dichromium boride (Cr<sub>2</sub>B) (space group Fddd) | r2SCAN | lattice constant a 4.186 Å | lattice constant b 7.283 Å | lattice constant c 14.50 Å | density 6.900 g/cm³ | mean distance to the nearest neighbour 2.153 Å | mean distance from B to its 10 nearest neighbours 2.165 Å; vs lab value: a = 4.261, b = 7.402, c = 14.704 Å (powder, X-ray diffraction, on the paper's own axes), density = 6.58 g/cm³ (orthorhombic)
ordered Zr<sub>0.5</sub>Ti<sub>0.5</sub>Se<sub>2</sub> (space group C2/m), 2D slab, 2 monolayers | rev-vdW-DF2 | theoretical band gap 0.00 eV
La3RhIn3Si2 (space group P31m), neutral In-on-La antisite, 27-atom cell | r2SCAN | mean outward shift of the defect site's first shell of neighbours 0.011 Å | largest shift of a host atom 0.168 Å
TaSrBa<sub>2</sub>O<sub>6</sub> (space group P2<sub>1</sub>/c) | HSE06 | density of states within about 0.4 eV of the Fermi level 0.584 states/eV per atom